DFT results

Heusler GaNbNi2 | vdW-DF-cx | volume 13.0 Å3/atom
Rb3Sb2Br9 (P-3m1, trigonal) | B3LYP | volume 41.3 Å3/atom; vs measured: volume 37.89 Å³/atom (diffraction)
zinc blende ZnS, at the r2SCAN geometry | AFQMC (remark: in a supercell of 8 atoms, carried to the infinite crystal by the RPA) | volume 19.7 Å3/atom; vs measured: volume 19.09 Å³/atom (diffraction)
CrAs (Pnma, orthorhombic) | PBE+U | volume 17.9 Å3/atom; vs measured: volume 15.57 Å³/atom (diffraction)
hexagonal Fe2P | BEEF-vdW | volume 11.2 Å3/atom; vs measured: volume 10.77 Å³/atom (diffraction)
corundum-type Ti2O3 | HSE06+D3 | volume 10.2 Å3/atom; vs measured: volume 10.53 Å³/atom (diffraction)
GaYBa2Te5 (Cmc21, orthorhombic) | r2SCAN+D4 | volume 35.7 Å3/atom; vs measured: volume 34.73 Å³/atom (153 K, diffraction)
fcc Ir | r2SCAN0 | volume 13.8 Å3/atom; vs measured: volume 14.15 Å³/atom (diffraction)